Simulation summary

Task: estimate the PBE+U result for Gd<sub>2</sub>Rh<sub>2</sub>CdSn<sub>3</sub> in Cmcm.
Answer: magnetic moment per atom 0.0 μB/atom

Q: What does MACE-MPA-0 (machine-learned potential) give for Co6CuAl in P4/mmm?
A: The compression modulus is 173 GPa.

Task: estimate the PBEsol result for TaNbO5 in P21/m.
Answer: unit-cell edge length a 3.900 Å, b-axis length 3.832 Å, unit-cell edge length c 12.96 Å, ρ 6.069 g/cm³, mean nearest-neighbour distance 1.888 Å and lattice angle β of the conventional cell 90.11 deg

Task: estimate the PBE result for InAlNAs in P3m1 (cell parameters taken from InGaNAs).
Answer: near-Fermi-level density of states (DOS, window half-width ≈ 0.2 eV) 0.116 states/eV per atom

Q: What does PET-OMat-S (machine-learned potential) give for CrCuInAl in P4mm (remark: not the ground state)?
A: The E<sub>f</sub> is 0.1 eV per atom.

Task: estimate the PET-OMat-S+D3(BJ) (machine-learned potential) result for ordered Hf<sub>0.5</sub>Ti<sub>0.5</sub>O<sub>2</sub> in P2<sub>1</sub> ((001) plane strained biaxially by -1.5%).
Answer: volume per atom 10 A^3/atom

Q: What does optB88-vdW give for Al<sub>3</sub>B<sub>5</sub>N<sub>8</sub> in Imm2?
A: The volume per atom is 10 A^3/atom.

Task: estimate the r²SCAN result for Nb<sub>2</sub>CAs MAX phase ((0001) plane strained biaxially by +2.4%).
Answer: volume per atom 15 A^3/atom

Task: estimate the LAK result for B<sub>5</sub>AlN<sub>4</sub>P<sub>2</sub> in Cm (remark: doubtful: it includes the strain energy of another functional's geometry).
Answer: E<sub>f</sub> -0.5 eV per atom

Task: estimate the MACE-MPA-0 (machine-learned potential) result for NaIn in R-3m.
Answer: E<sub>f</sub> -0.1 eV per atom

Q: What does PBE+D3(BJ) give for WMoS4 in P-6m2 (+2% biaxial strain in the (0001) plane, other dimensions held)?
A: The lowest zone-center optical phonon frequency (negative if imaginary) is 30.04 cm⁻¹.

Task: estimate the r²SCAN result for BiNbO<sub>4</sub> in I-4m2.
Answer: calculated direct gap E<sub>g</sub>,dir 2.051 eV
Experimentally, BiNbO4 (P-1) has an optical gap of 3.36 eV (at an unstated temperature, by diffuse reflectance, on a polycrystal).